(100) ordered Ga0.6Al0.4P0.8As0.2 surface (space group Imm2), 3.9 Å thick layer
functional: HSE06@PBE
calculated E_gap: 2.72 eV

(110) ClCsITl surface (space group P4mm), 13.7 Å thick layer
functional: HSE06@PBE
calculated E_gap: 3.56 eV

periclase (magnesium oxide)
functional: GLLB-SC
calculated E_gap: 8.28 eV
lab value: band gap = 7.8 eV

(110) B33 NiZr surface (space group Cmcm), 6.3 Å thick layer
functional: PW91
calculated E_gap: 0.00 eV
lab value: bulk NiZr (CrB type, Cmcm): band gap = 0 eV (a metal, no gap)

(110) zinc-blende Si0.5Sn0.5 surface, 8.6 Å film with H-terminated surfaces
functional: RPBE
calculated E_gap: 1.32 eV

VNbC2 (space group R-3m)
functional: PBEsol
calculated E_gap: 0.00 eV

(11-20) AlGaInN3 surface (space group P3m1), 8.2 Å thick layer
functional: PBE
calculated E_gap: 0.87 eV

(010) Ba3P4 surface (space group Fdd2), 18.3 Å thick layer
functional: HSE06@PBE
calculated E_gap: 1.02 eV

Al2ZrO5 (space group Cmcm)
functional: HSE06@PBE
calculated E_gap: 6.75 eV

ordered Hf0.5Zr0.5Ge0.5Si0.5O4 (space group Pm)
functional: vdW-DF2
calculated E_gap: 1.69 eV

(11-20) ordered Sc0.75Al0.25N surface (space group R-3m), 7.7 Å thick layer
functional: HSE06
calculated E_gap: 1.28 eV

C3GeSi3Sn (space group Pmm2)
functional: PBE+D3(BJ)
calculated E_gap: 0.00 eV

(110) CsCl-type AuMg surface, 18.4 Å thick layer
functional: PBE+D3
calculated E_gap: 0.00 eV

Ag3Cu5 (space group I4/mmm)
functional: LDA
calculated E_gap: 0.00 eV

ordered Hf0.5Zr0.5SiO4 (space group I-4m2)
functional: HSE06@PBE
calculated E_gap: 6.98 eV

(10-10) LaNiZn surface (space group P-62m), 6.3 Å thick layer
functional: LDA
calculated E_gap: 0.00 eV

rock-salt LuSe (space group Fm-3m), (110) surface, 8.0 Å film
functional: PBE
calculated E_gap: 0.00 eV

(010) MgSe3Zn2 surface (space group Imm2), 12.2 Å thick layer
functional: r2SCAN
calculated E_gap: 2.55 eV

Mo3ReS5Se3 (space group Pm)
functional: r2SCAN
calculated E_gap: 0.00 eV

O4Pb3Sn (space group I4mm)
functional: HSE06@PBE
calculated E_gap: 1.58 eV

ordered InSbS1.5Te1.5 (space group Cm), 2D form, N = 2 layers
functional: PBE0@PBE
calculated E_gap: 1.16 eV

ordered Sn0.5Ge0.5S0.5Se0.5 (space group R3m)
functional: LDA
calculated E_gap: 0.30 eV

Hg5Se4Te (space group I-4m2)
functional: LAK
calculated E_gap: 0.00 eV

ordered GaTe0.5Se0.5 (space group P3m1)
functional: PBE+D3(BJ)
calculated E_gap: 0.33 eV
lab value: GaTe0.5Se0.5 (alloy, monoclinic, C2/m): band gap = 1.8 eV (nanostructure, photoluminescence)